Simulation summary

Task: estimate the r²SCANh result for LN-type zinc metatitanate.
Answer: volume 10 Å³ per atom

Task: estimate the r²SCAN, against HSE06's band edges result for Li substituting for Al (Li$_{Al}$) in alumotantite (aluminum orthotantalate).
Answer: defect's acceptor level, above the valence-band top 0.91 eV and defect's deepest level, from the nearer band edge 0.91 eV

Task: estimate the r2SCAN result for the (010) surface of Cu2CdSiSeS3 in Cm.
Answer: surface energy 0.6 J/m²

Q: What does the study of a defect (r²SCAN, against HSE06's band edges) give for vanadium substituting for Al in CuZn$_2$AlTe$_4$ in No. 121?
A: The defect's formation energy in mid-gap, under the growth that favours it is 0.73 eV.

Q: What does r2SCAN give for CaGaO(BO$_3$) in No. 37?
A: The density is 3.26 g/cm³, the energy above competing phases is 10 meV/atom and the cohesive energy is 5.92 eV/atom.

Q: What does r2SCAN give for Lu$_6$WO$_{12}$ in No. 148?
A: The energy of formation is -3.6 eV per atom.

Task: estimate the HSEsol result for Rb$_8$Na$_{16}$Sb$_8$TeSe$_{31}$ in No. 8.
Answer: computed band gap with spin-orbit coupling 2.32 eV, density 3.79 g/cm³ and energy above competing phases 8 meV/atom

Task: estimate the r²SCAN+rVV10 result for CaCuZn$_3$ in No. 63.
Answer: density 5.64 g/cm³, cohesive energy 2.47 eV/atom and states at Fermi level 0.442 per eV per atom

Q: What does r2SCAN give for black dioptase (copper(II) metasilicate)?
A: The volume is 16 Å³ per atom.
Experimentally, it has a volume of 15.50 Å³/atom (diffraction).

Task: estimate the r2SCAN result for Li2Si2O5 in Ccc2.
Answer: energy of formation -2.8 eV per atom
As measured, it has a formation enthalpy of -602.5 kcal/mol (298 K, crystalline, from the elements).

Q: What does r2SCAN give for Ba$_2$LuAgO$_4$ in No. 123?
A: The computed band gap is 1.8 eV.

Task: estimate the HSEsol result for Sr$_3$Ga$_2$As$_4$ in No. 15.
Answer: computed least direct gap 1.42 eV, density 4.93 g/cm³ and energy above competing phases -7 meV/atom
As measured, it has a density of 4.847 g/cm³ (single crystal, 200 K, calculated from X-ray cell).

Q: What does HSE06 give for K$_3$GeTe$_3$ in No. 15?
A: The computed least direct gap is 1.99 eV and the computed band gap with spin-orbit coupling is 1.85 eV.

Q: What does r²SCAN+rVV10 give for Dy$_3$GaO$_6$ in No. 36?
A: The volume is 13 Å³ per atom.
Measurements on it find a volume of 13.43 Å³/atom (diffraction).

Task: estimate the PET-MAD, on structures that it relaxed and DFT didn't result for the (103) Mn$_2$FeAl$_3$ surface in No. 123 (remark: on (103), N next to Al and Mn, H to Fe).
Answer: energy of NH3's fragments side by side by a learned potential, which relaxed the structures -0.77 eV

Q: What does r2SCAN give for Er3InN in Pm-3m (remark: 4f moments left out)?
A: The net moment is 0.0 μB per atom.

Q: What does r²SCAN+rVV10 give for Zr$_2$Cu in No. 139?
A: The net moment is 0.0 μB per atom.

Task: estimate the r2SCAN result for SrGaN in No. 129.
Answer: bulk modulus 64 GPa

Task: estimate the r²SCAN, against HSE06's band edges result for Sb substituting for Ga (Sb$_{Ga}$) in Sr$_5$Ga$_6$O$_{14}$ in No. 14.
Answer: defect's donor level, below the conduction-band bottom 2.20 eV and defect's deepest level, from the nearer band edge 2.22 eV

Q: What does r2SCAN give for the (11-20) surface of SrAlSiH in P3m1?
A: The surface energy is 1.0 J/m².

Task: estimate the a hydrogen-like model (on r²SCAN's band mass) result for a K interstitial (K$_{i}$) in wurtzite zinc monoxide in No. 186 (remark: a hydrogen-like estimate).
Answer: defect's donor level, below the conduction-band bottom 0.03 eV and defect's deepest level, from the nearer band edge 0.03 eV

Task: estimate the r2SCAN result for the (001) Sr$_5$O$_4$ surface in No. 87.
Answer: surface energy 0.4 J/m²

Task: estimate the TDDFT on the F centre (PBE0, in an embedded cluster) result for ordered SrSe$_{0.5}$S$_{0.5}$ in No. 166.
Answer: mean energy of the F centre's absorption band by TDDFT 2.40 eV, photon energy of the lowest part of the F centre's band by TDDFT 2.28 eV and splitting of the F centre's band by TDDFT 0.19 eV

Task: estimate the r2SCAN result for AgHg$_2$GaS$_4$ in No. 121.
Answer: shear modulus 17 GPa and Young's modulus 46 GPa